First-principles data

compound; symmetry; system; lab value; theory; remark; result
InGaSe₂ (indium gallium selenide); -; two-dimensional (2D) nanosheet, in-plane uniaxial ε = -0.8%, ⊥ shortest lattice translation; -; SCAN; doubtful; ionization potential 6.08 eV
Bi4Te2Se; R-3m; +0.8% uniaxial strain along [1-100]; -; GFN1-xTB (tight binding); -; cell volume per atom 30.0 Å³ per atom
KNaTa₂O₆ (potassium sodium tantalum oxide); P4/mmm, tetragonal; -; -; PBE; -; calculated electronic band gap 2.32 eV
Sr₂HfSnO₆ (strontium hafnium tin oxide); I4/m, tetragonal; under uniaxial strain of -3% in the [110] direction; -; PBE0@PBE; -; calculated electronic band gap 6.48 eV
PbPtSeTe; P4/mmm, tetragonal; -; -; optB88-vdW; -; "average DOS within approximately ±0.2 eV of the Fermi level 0.469 states/eV per atom; mean magnitude of the group velocity on the Fermi surface 8.709 10⁵ m/s"
Föppl-structure LiO; -; under uniaxial strain of +0.5% in the [112̄0] direction; -; PBEsol; -; average electron effective mass 0.90 m_e
rhombohedral BiFeO3; R3c; at 6 GPa; BiFeO3 (R3c) at ambient pressure: ordered moment 3.8 μB (for Fe, approximate); HSE06; -; "calculated lowest direct bandgap 3.349 eV; largest local spin magnetic moment μ_spin 4.116 μB"
bulk Janus 3R-MoSSe; -; -; -; r2SCAN+D3(BJ); doubtful; cell volume per atom 19.1 Å³ per atom
CuBeP; P4/nmm; -; -; PBE; -; cell volume per atom 12.2 Å³ per atom
rock-salt KCl; -; -; volume 30.94 Å³/atom (diffraction); PBE; -; cell volume per atom 32.5 Å³ per atom
LuNbO₄ (lutetium niobium oxide); I4₁/amd, tetragonal; -; -; HSE06; -; calculated lowest direct bandgap 5.586 eV
Ag2ZnSiS4; I-42m; -; -; SevenNet-0 (machine-learned potential); -; ΔH_f -0.47 eV per atom